Computed values

monoclinic AlGaSe3 (space group Cc, monoclinic)
functional: r2SCAN+D3(BJ)
theoretical bandgap energy: 2.01 eV

tetragonal AgAuMg6 (space group P4/mmm, tetragonal)
functional: GGA-PBEsol
unit-cell edge length a: 4.258 Å
cell length c: 8.438 Å

orthorhombic germanium monosulfide, two-dimensional crystal, 4 layers
functional: r²SCAN
E_vac − E_CBM: 3.58 eV
measured: GeS (Pnma): electron affinity 4.11 eV (photoemission ionisation energy minus band gap)

rhombohedral AlInCTe (space group R3m, rhombohedral)
functional: DFT-LDA
conduction-band effective mass: 0.10 mₑ

CaCdF4 (space group Pmmn)
functional: PET-MAD-S 1.6+D3(BJ) (machine-learned potential)
volume: 13.1 A^3/atom

BaZnF4 (space group Cmc21), (110) surface, 12.1 Å film
functional: r²SCAN
E_vac − E_CBM: 1.09 eV

monoclinic Ga6P3SbAs2 (space group C2, monoclinic)
functional: GGA-PBE
mean bond length at the Sb site for 4-fold coordination: 2.610 Å
mean bond length at the As site for 4-fold coordination: 2.472 Å

triclinic Zn3MgGe2Si2N8 (space group P1, triclinic)
functional: HSE06@PBE
theoretical bandgap energy: 4.13 eV